cubic ordered PbHf₀.₅Zr₀.₅O₃ (space group Fm3̄m) by r2SCAN -> theoretical electronic band gap 2.90 eV
tetragonal Ba₂AlNbO₆ (barium aluminum niobate) (space group P4/mmm), at a pressure of 7.5 GPa by HSEsol -> theoretical electronic band gap 1.52 eV
ZrNBr (zirconium nitride bromide), ultrathin sheet, -2% in-plane biaxial strain by PBEsol -> theoretical electronic band gap 1.99 eV
orthorhombic Ta₂O₅ (tantala) (space group Cmmm), +3% uniaxial deformation along [100] by r2SCAN -> theoretical electronic band gap 2.56 eV [experiment: Ta2O5 (phase not stated): band gap 4.0 eV (n-type)]
cubic Rh₂CaO₄ (space group Fd3̄m), +1.5% uniaxial deformation along [111] by optB88-vdW -> theoretical electronic band gap 1.18 eV
HfSSe (space group C2/m), at 1.5 GPa by HSE06 (remark: doubtful: the step to a band edge, which was taken from another method's bands, may not hold here) -> theoretical electronic band gap 0.84 eV
cubic Na₃SbO₄ (sodium orthoantimonate) (space group I4̄3m) by r2SCAN -> theoretical electronic band gap 2.88 eV
tetragonal ordered W₀.₅Mo₀.₅O₃ (space group P4mm), +1.5% biaxial strain in (001), no Poisson relaxation by HSE06@PBE -> theoretical electronic band gap 1.74 eV
monoclinic ordered ZnTe₀.₇₅S₀.₂₅ (space group Cm) by HSE06@PBE -> theoretical electronic band gap 1.50 eV
trigonal ordered Cd₀.₂₅Zn₀.₇₅S (space group P3m1), under +4.5% shear between [0001] and [112̄0] by HSE06@PBE -> theoretical electronic band gap 2.48 eV [experiment: Cd0.25Zn0.75S (alloy, P63mc): band gap 3.2 eV (film, optical absorption)]
orthorhombic Al₂ScYN₄ (space group Pmm2), under biaxial strain of -1.5% in the (100) plane by PBE0 -> theoretical electronic band gap 2.61 eV
orthorhombic CoIrRuNb (space group Pmmm) by PBE -> theoretical electronic band gap 0.00 eV
MgHgH3F (space group Amm2) by HSE06+D3(BJ) -> theoretical electronic band gap 1.16 eV
hexagonal lanthana, +2% uniaxial deformation along [112̄0] by GW (G0W0@PBE) -> theoretical electronic band gap 5.08 eV [experiment: unstrained La2O3 (P-3m1): band gap 5.7 eV]
orthorhombic ordered Ba₀.₅Sr₀.₅RuO₃ (space group Amm2) by r2SCAN -> theoretical electronic band gap 0.00 eV
SnZrHfS₆, ultrathin sheet, +2.4% in-plane biaxial strain by HSE06 -> theoretical electronic band gap 1.58 eV